DFT results

crystal; space group; lab value; theory; volume [Å³ per atom]
Sr2Pd4Zn3Sn; No. 115; -; DFT-r2SCAN; 20.5
La2NiGaO6; No. 14; -; r²SCAN+U; 11.7
NiIrGe2; Pmn21; -; DFT-r2SCAN; 14.6
FeV2O6; No. 1; -; r²SCAN+U; 15.0
LaBi2; No. 63; -; r²SCAN+rVV10; 31.9
ordered Mg3In0.8Ga0.2; No. 123; -; DFT-r2SCAN; 21.8
FeCoIr3; No. 160; -; DFT-r2SCAN; 13.3
WMnFe4; No. 216; -; DFT-r2SCAN; 12.6
Li2ScPuO6; No. 146; -; r²SCAN+U; 11.2
C11H12N2O4S; No. 2; -; r²SCAN+rVV10; 9.0
NaTi2I6; C2; -; r²SCAN+U+rVV10; 35.5
PdPtAgIn; No. 216; -; DFT-r2SCAN; 16.7
LaZn3As3; No. 40; LaZn3As3 (Pnma): volume 21.41 Å³/atom (296 K, diffraction); DFT-r2SCAN; 22.4
Ba2Ir3Al9; No. 15; -; DFT-r2SCAN; 18.7
La3YBi5; P63/mcm; -; r²SCAN+rVV10; 31.3
ordered Mg0.5Cd0.5Ag; No. 225; volume 18.29 Å³/atom (diffraction); DFT-r2SCAN; 18.3